DFT results

Formula & Space group & Case & Functional & Remark & Result & experimental value \\
\hline
C3H3IN2O3 & P21/m & - & r²SCAN+D3(BJ) & doubtful: two programs disagree under rVV10 & b 6.500 Å & - \\
Al2W2O7 & C2/m & - & r²SCAN & doubtful & b 7.101 Å; length of lattice vector c 5.029 Å; W-site bond length averaged over the 7 nearest neighbours 2.102 Å & - \\
CdPt5 & Cmmm, orthorhombic & - & r²SCAN & doubtful: two programs disagree under PBEsol & b 12.04 Å & - \\
C5H12N2S & P21/c, monoclinic & at a pressure of 2 GPa & r²SCAN+D3(BJ) & - & b 9.447 Å; length of lattice vector c 7.589 Å; D_calc 1.419 g/cm^3; nearest-neighbor distance averaged over all atoms 1.119 Å; minimum first-shell distance around N 1.022 Å; longest N bond length in the first coordination shell 1.023 Å & - \\
C38H40Cl6N6O2S2 & P-1, triclinic & - & rVV10 & doubtful & b 9.837 Å & a = 8.365, b = 10.028, c = 14.09 Å (single crystal, 173 K, single-crystal X-ray diffraction, on the paper's own axes) \\
C8H10N2 & P21/c, monoclinic & - & r²SCAN+D3(BJ) & doubtful: two programs disagree under rVV10 & b 6.750 Å & - \\
Ga2InAg3Se6 & C2/m, monoclinic & +1.5% [100] uniaxial strain & r²SCAN & doubtful: the cells may differ in a second way, such as a distortion that only some of them made, so their differences needn't come from the stated change & b 11.43 Å; length of lattice vector c 6.902 Å; nearest-neighbor distance averaged over all atoms 2.634 Å; minimum first-shell distance around Ag 2.646 Å; longest Ag bond length in the first coordination shell 2.991 Å; average Poisson strain -0.253 % & - \\
C6H5NO2 & P-1, triclinic & - & HSE06+D3 & doubtful: two programs disagree under rVV10 & b 7.143 Å; length of lattice vector c 7.517 Å & - \\